DFT results

| formula | symmetry | system | experiment | method | remark | calculated bandgap [eV] |
|---|---|---|---|---|---|---|
| BeAs₂ | C2/c | - | - | TPSSh | - | 0.99 |
| Fe9Al2Pt | P-3m1 | - | - | HISS | - | 0.00 |
| YFeB | P4/nmm | under biaxial strain of +3% in the (001) plane, other dimensions fixed | - | PBEsol+SOC | - | 0.00 |
| C₁₄H₄Se₁₂ | P1̄ | - | - | HSE06+D3(BJ) | - | 1.65 |
| C4H4I2ZnN2 | Imma | - | - | vdW-DF3-opt2 | - | 1.47 |
| ordered Zr₀.₅Ti₀.₅SeHBr | R3m | - | - | PBEsol+DMFT | - | 1.14 |
| SnPtS₂Te₂ | Imm2 | [010] axis strained uniaxially by -2% | - | HSE06 | doubtful | 0.28 |
| AlMo₅ | Cmmm | (010) plane strained biaxially by -0.75% | - | r²SCAN | - | 0.00 |
| W₂Si | P3̄1m | (0001) plane strained biaxially by +2% | - | GGA-PBEsol | - | 0.00 |
| TaBi₂ | Pnma | - | - | GGA-PBEsol | - | 0.00 |
| Ta₂Mn₃Al | P4/mmm | (110) plane strained biaxially by -3.6% | - | LDA | - | 0.00 |
| PdPb₃ | Pmmn | - | - | GGA-PBEsol | - | 0.00 |
| SrSe2 | Pnnm | - | - | HSE06 | - | 2.47 |
| C40 TaSi₂ | - | (0001) plane strained biaxially by -1.5% | unstrained TaSi2 (P6422): band gap 0 eV (a metal, no gap) | GGA-PBEsol | - | 0.00 |
| MgCdPbHgSe4 | I-4 | at 3 GPa | - | vdW-DF2 | - | 0.83 |
| C₆F₆ | P2₁/c | - | C6F6 (fluorographene): optical gap 3.1 eV (fluorinated graphene paper, approximate, optical transmission) | DD-RSH-CAM | - | 7.69 |